DFT results

Q: What does PBE give for a Cd atom occupying a Ga lattice site in ordered Ga$_{0.5}$Al$_{0.5}$N (P3m1) (1 out of 9)?
A: The calculated widest DOS gap near the Fermi level E$_{F}$ is 2.209 eV and the calculated highest occupied to lowest unoccupied eigenvalue gap is 0.000 eV.

Task: estimate the PBE result for a B atom occupying a C lattice site (next to 3 C and 1 Si) in SiC$_{7}$ (P$\bar{4}$3m) (1 out of 28).
Answer: calculated widest DOS gap near the Fermi level E$_{F}$ 1.853 eV and calculated highest occupied to lowest unoccupied eigenvalue gap 0.000 eV

Q: What does HSE06@PBE give for ordered GaTe$_{0.5}$Se$_{0.5}$ (P$\bar{6}$m2)?
A: The calculated widest DOS gap near the Fermi level E$_{F}$ is 0.863 eV and the calculated highest occupied to lowest unoccupied eigenvalue gap is 0.863 eV.
Measurements on GaTe0.5Se0.5 (alloy, monoclinic, C2/m) find a band gap of 1.8 eV (nanostructure, photoluminescence).

Task: estimate the HSE06 result for TiSi5C6 (P3m1).
Answer: calculated widest DOS gap near the Fermi level E$_{F}$ 1.811 eV and calculated highest occupied to lowest unoccupied eigenvalue gap 1.811 eV

Task: estimate the HSE06 result for ordered Si$_{0.5}$Ge$_{0.5}$ (Pm).
Answer: calculated widest DOS gap near the Fermi level E$_{F}$ 0.923 eV and calculated highest occupied to lowest unoccupied eigenvalue gap 0.923 eV
In the lab, Si0.5Ge0.5 (alloy, amorphous) shows an optical gap of 1.45 eV (film, hydrogenated a-Si,Ge:H, about 50 at.% Ge, glow discharge, Tauc plot).

Q: What does HSEsol give for a neutral vacancy on the Ga sublattice (site 3 of 3) in ordered Ga$_{0.5}$Al$_{0.5}$As (P1) (36-atom host supercell)?
A: The calculated widest DOS gap near the Fermi level E$_{F}$ is 1.462 eV and the calculated highest occupied to lowest unoccupied eigenvalue gap is 0.000 eV.

Task: estimate the r2SCAN+rVV10 result for Al$_{3}$Ga$_{2}$ScN$_{6}$ (Cm).
Answer: calculated widest DOS gap near the Fermi level E$_{F}$ 3.544 eV and calculated highest occupied to lowest unoccupied eigenvalue gap 3.544 eV

Task: estimate the LDA result for neutral Mg on the Zn site in ordered Mg$_{0.5}$Zn$_{0.5}$O (P3m1) (36-atom host supercell).
Answer: calculated widest DOS gap near the Fermi level E$_{F}$ 1.685 eV and calculated highest occupied to lowest unoccupied eigenvalue gap 1.685 eV
Experiment gives Mg0.5Zn0.5O (alloy) a band gap of 4.5 eV (film, metastable solid solution).

Task: estimate the PBE+D3(BJ) result for a neutral vacancy on the Sb sublattice (next to 3 Se and 3 Te) in BiSbSeTe$_{2}$ (Cm) (30-atom host supercell) (remark: doubtful: the moment doesn't fit the electron count, so bands are partly filled on this k-mesh).
Answer: calculated widest DOS gap near the Fermi level E$_{F}$ 0.369 eV and calculated highest occupied to lowest unoccupied eigenvalue gap 0.000 eV

Q: What does LDA give for neutral Cu at an interstitial site in wurtzite magnesium selenide (36-atom host supercell) (remark: doubtful: the moment doesn't fit the electron count, so bands are partly filled on this k-mesh)?
A: The calculated widest DOS gap near the Fermi level E$_{F}$ is 1.734 eV and the calculated highest occupied to lowest unoccupied eigenvalue gap is 0.000 eV.
Experiment gives undoped MgSe (zinc blende, F-43m) a band gap of 4.05 eV (300 K).

Task: estimate the HSEsol result for C substituting for Ge (site 5 of 5) in SnSi4Ge5 (Cm) (1 in 15).
Answer: calculated widest DOS gap near the Fermi level E$_{F}$ 0.728 eV and calculated highest occupied to lowest unoccupied eigenvalue gap 0.728 eV

Q: What does LDA give for neutral Al on the Ga site in MgGaAlO$_{4}$ (R3m) (28-atom host supercell)?
A: The calculated widest DOS gap near the Fermi level E$_{F}$ is 3.078 eV and the calculated highest occupied to lowest unoccupied eigenvalue gap is 3.078 eV.

Task: estimate the r2SCAN result for a neutral Si interstitial in GeSi3 (Pmm2) (under +1% of biaxial strain in the (100) plane ({110} on the underlying cubic axes), 32-atom cell).
Answer: calculated widest DOS gap near the Fermi level E$_{F}$ 0.643 eV and calculated highest occupied to lowest unoccupied eigenvalue gap 0.000 eV

Q: What does HSEsol give for a Bi atom occupying a Se lattice site in ordered CuAl$_{0.5}$Ga$_{0.5}$Se$_{2}$ (I$\bar{4}$) (1 out of 16)?
A: The calculated widest DOS gap near the Fermi level E$_{F}$ is 0.384 eV and the calculated highest occupied to lowest unoccupied eigenvalue gap is 0.000 eV.
As measured, undoped CuAl0.5Ga0.5Se2 (alloy) has a band gap of 2.21 eV (single crystal, 10 K, from A exciton series, wavelength-modulated reflectivity).

Task: estimate the SCAN result for a Cl atom occupying a S lattice site (site 2 of 4) in Zn$_{3}$S$_{2}$Se (R3m) (25% Cl doping).
Answer: calculated widest DOS gap near the Fermi level E$_{F}$ 0.628 eV and calculated highest occupied to lowest unoccupied eigenvalue gap 0.000 eV

Task: estimate the HSE03 result for a neutral O self-interstitial in Ru$_{2}$Ba$_{3}$KO$_{9}$ (P6$_{3}$/mmc) (30-atom host supercell).
Answer: calculated widest DOS gap near the Fermi level E$_{F}$ 0.346 eV, calculated highest occupied to lowest unoccupied eigenvalue gap 0.073 eV, net spin magnetization integrated over the cell 8 μB and maximum spin magnetic moment on a single atom 1.421 μB

Q: What does PBE give for zinc blende aluminum arsenide?
A: The calculated widest DOS gap near the Fermi level E$_{F}$ is 1.495 eV and the calculated highest occupied to lowest unoccupied eigenvalue gap is 1.495 eV.
In experiments on it, the band gap is 2.16 eV (298 K).

Task: estimate the mBJ result for Zn3GaAlO6 (R3m).
Answer: calculated widest DOS gap near the Fermi level E$_{F}$ 3.011 eV and calculated highest occupied to lowest unoccupied eigenvalue gap 3.011 eV

Task: estimate the PBEsol result for a Se atom occupying a P lattice site (site 2 of 6) in ordered In$_{0.5}$Ga$_{0.5}$P (Cm) (1 out of 18).
Answer: calculated widest DOS gap near the Fermi level E$_{F}$ 0.254 eV and calculated highest occupied to lowest unoccupied eigenvalue gap 0.000 eV
In the lab, undoped In0.5Ga0.5P (alloy, F-43m) shows a band gap of 1.92 eV (298 K, totally disordered alloy, near 1:1 Ga:In).

Task: estimate the PBEsol result for a neutral O vacancy (site 2 of 4) in Hf3ZrO8 (P-4m2) (48-atom cell).
Answer: calculated widest DOS gap near the Fermi level E$_{F}$ 2.865 eV and calculated highest occupied to lowest unoccupied eigenvalue gap 1.198 eV

Q: What does HSE06@PBE give for a neutral Se self-interstitial in selenium disulfide (C2) (24-atom host supercell) (remark: doubtful)?
A: The calculated widest DOS gap near the Fermi level E$_{F}$ is 2.061 eV.

Q: What does LDA give for ordered MoS$_{1.5}$Se$_{0.5}$ (P3m1)?
A: The calculated widest DOS gap near the Fermi level E$_{F}$ is 0.619 eV and the calculated highest occupied to lowest unoccupied eigenvalue gap is 0.619 eV.
As measured, MoS1.5Se0.5 (alloy, P63/mmc) has an optical gap of 1.79 eV (1 layer, photoluminescence).

Q: What does r2SCAN give for MgGaInO$_{4}$ (R3m)?
A: The calculated widest DOS gap near the Fermi level E$_{F}$ is 2.718 eV and the calculated highest occupied to lowest unoccupied eigenvalue gap is 2.718 eV.

Task: estimate the PW91 result for neutral O at an interstitial site in selenium (P3$_{1}$21) (27-atom host supercell).
Answer: calculated widest DOS gap near the Fermi level E$_{F}$ 0.382 eV and calculated highest occupied to lowest unoccupied eigenvalue gap 0.382 eV
In the lab, undoped Se (P3121) shows a band gap of 1.85 eV (300 K).

Task: estimate the HSE06@PBE result for neutral Sb on the Al site (next to 3 As and 1 Sb) in ordered AlAs$_{0.5}$Sb$_{0.5}$ (R3m) (28-atom host supercell).
Answer: calculated widest DOS gap near the Fermi level E$_{F}$ 1.011 eV and calculated highest occupied to lowest unoccupied eigenvalue gap 1.011 eV

Q: What does r2SCAN+D3(BJ)-ATM give for BaSrZr2O6 (I-42m)?
A: The calculated widest DOS gap near the Fermi level E$_{F}$ is 4.079 eV and the calculated highest occupied to lowest unoccupied eigenvalue gap is 4.079 eV.

Q: What does PBEsol give for a S atom occupying an As lattice site in ordered Al$_{0.75}$In$_{0.25}$As (P$\bar{4}$3m) (1 out of 16)?
A: The calculated widest DOS gap near the Fermi level E$_{F}$ is 1.139 eV and the calculated highest occupied to lowest unoccupied eigenvalue gap is 0.000 eV.

Task: estimate the HSE06 result for ordered In$_{0.75}$Ga$_{0.25}$Se$_{0.75}$S$_{0.25}$ (P3m1).
Answer: calculated widest DOS gap near the Fermi level E$_{F}$ 1.342 eV and calculated highest occupied to lowest unoccupied eigenvalue gap 1.342 eV

Task: estimate the PBE0 result for a neutral vacancy on the O sublattice in 2H-copper indium oxide (32-atom host supercell) (remark: doubtful: the step to a band edge, which was taken from another method's bands, may not hold here).
Answer: calculated widest DOS gap near the Fermi level E$_{F}$ 2.389 eV and calculated highest occupied to lowest unoccupied eigenvalue gap 2.389 eV

Q: What does PBE give for a neutral vacancy on the As sublattice (next to 4 Ga) in AlGa$_{2}$As$_{3}$ (I$\bar{4}$m2) ((001)-oriented, in-plane biaxial strain of +1%, supercell size 30 atoms)?
A: The calculated widest DOS gap near the Fermi level E$_{F}$ is 0.845 eV and the calculated highest occupied to lowest unoccupied eigenvalue gap is 0.000 eV.

Q: What does HSE06@PBE give for wurtzite gallium(III) nitride?
A: The calculated widest DOS gap near the Fermi level E$_{F}$ is 2.918 eV and the calculated highest occupied to lowest unoccupied eigenvalue gap is 2.918 eV.
Measurements on it find a band gap of 3.44 eV (hexagonal, 298 K).

Task: estimate the PBE result for Pb substituting for Ag in AgCrSe2 (R3m) (under +1% of biaxial strain in the (0001) plane, 1 in 7) (remark: doubtful).
Answer: calculated widest DOS gap near the Fermi level E$_{F}$ 0.540 eV
Experiment gives undoped AgCrSe2 (ordered layered phase, R3m) a band gap of 0.5 eV (single crystal, optical conductivity from reflectivity).